Computed values

Q: What does r2SCAN give for SiGe5N8 (space group Cc)?
A: The volume is 12.0 Å³/atom.

Q: What does AM05 give for Ca4 Ni1 Pd1 Rh2 Zn2 (space group #8)?
A: The density of states within about 0.4 eV of the Fermi level is 0.482 states/eV per atom.

Q: What does r2SCAN give for Mg2 N3 Ta1 (space group #36)?
A: The energy of formation is -1.27 eV/atom.

Task: estimate the HSE06 result for Ag1 Zn2 Zr1 (space group #123) (remark: without LO-TO splitting).
Answer: top optical phonon 191 cm-1

Task: estimate the SevenNet-l3i5 (machine-learned potential) result for Ca4 N6 Nb1 Ta1 (space group #5).
Answer: lowest optical phonon at the zone centre (negative if imaginary) -114.5 cm⁻¹

Q: What does MACE-MPA-0 (machine-learned potential) give for Ga1 Ge2 Y1 (space group #123)?
A: The elastic constant C44 is 27.77 GPa, the Poisson's ratio (Hill average) is 0.358, the longitudinal speed of sound in a polycrystal is 4.006 km/s, the transverse speed of sound in a polycrystal is 1.882 km/s and the elastic Debye temperature is 231.8 K.

Task: estimate the HSE06 result for Na1 Rh1 Se2 (space group #164).
Answer: computed band gap 1.62 eV

Task: estimate the PET-MAD-S 1.6 (machine-learned potential) result for Cl1 Cs1 F1 (space group #139).
Answer: shear modulus (Hill average) 8.87 GPa, Young's modulus (Hill average) 23.37 GPa, elastic constant C11 28.46 GPa, elastic constant C12 17.98 GPa, elastic constant C13 12.01 GPa and elastic constant C33 55.13 GPa

Task: estimate the vdW-DF-cx result for Cl4 Cu1 Sc1 (space group #82) (lattice parameters set to CuInCl4 values).
Answer: computed smallest direct gap 2.460 eV

Task: estimate the r2SCAN result for Cu4 Pd1 Y1 (space group #160).
Answer: lowest optical phonon at the zone centre (negative if imaginary) 89.93 cm⁻¹

Q: What does GFN1-xTB (tight binding) give for β-Sn (remark: without LO-TO splitting)?
A: The top optical phonon is 207 cm-1.
As measured, it has a highest zone-centre phonon of 125.1 cm⁻¹ (beta-Sn, body-centred tetragonal, 300 K, Raman scattering).

Q: What does SevenNet-0 (machine-learned potential) give for Ag1 Au1 Ca2 Se2 Te4 Y2 (space group #38)?
A: The volume is 27.9 Å³/atom.

Task: estimate the PET-OMat-S (machine-learned potential) result for Ca1 K1 Sb1 (space group #129) (remark: without LO-TO splitting).
Answer: top optical phonon 194 cm-1

Q: What does PBEsol give for La1 N2 O1 Ta1 (space group #46)?
A: The lowest optical phonon at the zone centre (negative if imaginary) is 24.96 cm⁻¹, the mean electronic relative permittivity is 10.46 and the long-wavelength refractive index (mean over directions) is 3.234.

Task: estimate the r2SCAN result for Al3GaC2O2 (space group Fmm2) (+1.6% uniaxial strain along [010]).
Answer: static permittivity 12.5

Task: estimate the TM result for Ba2ZrTiO6 (space group Fm-3m) (-1.5% uniaxial strain along [111]).
Answer: volume 13.7 Å³/atom

Task: estimate the PET-OMAD-S (machine-learned potential) result for Al2 S1 Te2 (space group #44).
Answer: volume 28.2 Å³/atom

Q: What does HSE06 give for Al2 Sc1 Si1 (space group #63)?
A: The energy of formation is -0.38 eV/atom.

Q: What does HSE06 give for Na1 Sc1 Se2 (space group #160)?
A: The computed band gap is 2.25 eV.

Task: estimate the PET-OMat-S (machine-learned potential) result for As1 B4 P1 Sb2 (space group #25) (pressurized to 3 GPa).
Answer: volume 15.1 Å³/atom

Q: What does PET-MAD-S 1.6 (machine-learned potential) give for As1 In7 N2 P4 (space group #160)?
A: The volume is 22.9 Å³/atom.

Task: estimate the HSE06 result for Cu6 Ge1 Sn1 (space group #187).
Answer: energy of formation -0.02 eV/atom

Task: estimate the r2SCAN+SOC result for Pt2 Rh1 Zn1 (space group #65).
Answer: energy of formation -0.33 eV/atom

Task: estimate the r2SCAN+SOC result for C1 In1 Mo1 Ta1 (space group #187).
Answer: computed band gap 0.00 eV